r2SCAN predicts that Ba₂Sr₂Ir₂O₉ (space group P3̄m1) has a volume of 16 Å^3/atom. r2SCAN+D3(BJ) predicts that Mo₃VSe₇Te (space group Cm) has an electronic DOS in a window of about ±0.4 eV centered on the Fermi energy of 0.411 states/eV per atom. BEEF-vdW gives MoMn₂Co (space group Fm3̄m) (remark: doubtful) an electronic DOS in a window of about ±0.4 eV centered on the Fermi energy of 0.600 states/eV per atom, a spin polarisation in the vicinity of the Fermi level of 11.41 % and a largest single-site spin moment (m_max) of 2.143 μ_B. r2SCAN predicts that the (110) surface plane of VPd (space group P4/mmm) (3.8-Å-thick slab) has a workfunction of 4.4 eV. HSE06 predicts that the (010) surface of Cu3O2F2 (space group P21/c) (12.0 Å film) (remark: doubtful: two programs disagree under PBEsol) has a largest single-site spin moment (m_max) of 0.777 μ_B. vdW-DF2 predicts that Pb_In (12-fold site) in CaPt₂In₇ (space group Fmmm) (sublattice concentration 1/21) (remark: doubtful: it includes the strain energy of another functional's geometry) has a substitutional energy of 0.1 eV. r2SCAN gives Ta₂W₂Mo (space group R3̄m) an electronic DOS in a window of about ±0.2 eV centered on the Fermi energy of 0.515 states/eV per atom. PBEsol predicts that the (101̄0) surface plane of WCr₂ (space group P6₃/mmc) (8.2-Å-thick slab) has an electronic DOS in a window of about ±0.2 eV centered on the Fermi energy of 1.215 states/eV per atom. MACE-MPA-0 (machine-learned potential) gives Ga₃AlP₃Sb (space group R3m) a C44 of 32.01 GPa, a polycrystalline Poisson's ratio ν (Hill average) of 0.294, a Vickers hardness (empirical model) of 5.184 GPa, a polycrystalline longitudinal elastic wave velocity vl of 5.351 km/s, a polycrystalline shear wave velocity of 2.889 km/s and a Debye temperature from elastic constants of 338.8 K. HSE06 gives Cl substituting for Te (next to 2 Pb and 4 Sn) in PbSn3Te4 (space group Cmmm) (1 in 16) a substitutional energy of 0.0 eV. PBEsol predicts that the (100) surface of LaAu6 (space group C2/c) (7.7 Å film) has a theoretical VBM–CBM gap of 0.0 eV. r2SCAN+rVV10 gives chalcopyrite AgAlS₂ (space group I4̄2d) a theoretical max. energy gap near EF of 2.497 eV and a theoretical occupied-unoccupied gap of 2.497 eV. As measured, it has a band gap of 3.13 eV (single crystal, room-temperature gap).